First-principles data

* LiMgPdSn-type CoFeMnSi: r2SCAN meta-GGA total magnetic moment per atom 1.00 μB/atom [experiment: saturation moment per atom = 1.012 μB (5 K, SQUID magnetometry)]
* RaCoAl4 (Pmma): r2SCAN meta-GGA total magnetic moment per atom 0.00 μB/atom
* K5Ba3Bi4Hf4O24 (P-42m): r2SCAN meta-GGA total magnetic moment per atom 0.00 μB/atom
* Be2HfTe2Zr (P-3m1): r2SCAN+rVV10 total magnetic moment per atom 0.00 μB/atom
* orthorhombic indium vanadate: HSEsol total magnetic moment per atom 0.00 μB/atom
* Bi3SSe3 (P21/m): r2SCAN+rVV10 total magnetic moment per atom 0.00 μB/atom
* Hf3TiC4 (Pm-3m): r2SCAN meta-GGA total magnetic moment per atom 0.00 μB/atom
* Ca4O19Sb6 (I23): r2SCAN meta-GGA total magnetic moment per atom 0.00 μB/atom
* Fr2HgO2 (I4/mmm): r2SCAN+rVV10 total magnetic moment per atom 0.00 μB/atom
* Tl4SeCl2 (I-42d): r2SCAN+rVV10 total magnetic moment per atom 0.00 μB/atom
* Dy2InSe4Tl (R-3m): r2SCAN+rVV10 (remark: 4f moments left out) total magnetic moment per atom 0.00 μB/atom
* AlNi7P (Pmmm): DFT-LDA total magnetic moment per atom 0.00 μB/atom
* N4Sr (I41/amd): r2SCAN+rVV10 total magnetic moment per atom 0.00 μB/atom
* BaCa4Si2N6 (C2/c): r2SCAN meta-GGA total magnetic moment per atom 0.00 μB/atom
* CaCdF6Pb (P-3m1): r2SCAN+rVV10 total magnetic moment per atom 0.00 μB/atom
* InRb7Te4 (R-3m): r2SCAN+rVV10 total magnetic moment per atom 0.00 μB/atom
* BaGaN3Th (C2/c): r2SCAN+rVV10 total magnetic moment per atom 0.00 μB/atom
* Bi10KLa2Ti6 (Fmmm): r2SCAN+rVV10 (remark: the magnetic order is undecided) total magnetic moment per atom 0.03 μB/atom
* MoO12ReSr2TcTl (C2/c): r2SCAN meta-GGA total magnetic moment per atom 0.00 μB/atom
* Ba8O48RuTa15 (P312): r2SCAN meta-GGA (remark: the magnetic order is undecided) total magnetic moment per atom 0.04 μB/atom
* B2Co5MnTa2 (P4/mbm): r2SCAN meta-GGA total magnetic moment per atom 0.80 μB/atom
* Cu16MoO32Y7 (C2): r2SCAN+U (remark: the magnetic order is undecided) total magnetic moment per atom 0.02 μB/atom
* GaNbRh2 (I4/mmm): r2SCAN meta-GGA total magnetic moment per atom 0.00 μB/atom
* Cs2O3Sn2 (R-3m): HSE06 hybrid DFT total magnetic moment per atom 0.00 μB/atom
* Al12Ba7K2O24Te (R3m): r2SCAN meta-GGA total magnetic moment per atom 0.00 μB/atom
* Ba2HHg2Nd2 (I-4): r2SCAN+rVV10 (remark: 4f moments left out; the magnetic order is undecided) total magnetic moment per atom 0.14 μB/atom
* HfK2O9Si3 (P63/m): DFT (PBEsol) total magnetic moment per atom 0.00 μB/atom
* O4PbZn2 (Cmmm): r2SCAN meta-GGA total magnetic moment per atom 0.00 μB/atom
* AcVO4 (I41/amd): r2SCAN meta-GGA total magnetic moment per atom 0.00 μB/atom
* Fr2Si4O9 (P63/m): r2SCAN meta-GGA total magnetic moment per atom 0.00 μB/atom
* Al2LaOs (Cmcm): DFT (PBEsol) total magnetic moment per atom 0.00 μB/atom
* lithium indium oxide (Fd-3m): r2SCAN+rVV10 total magnetic moment per atom 0.00 μB/atom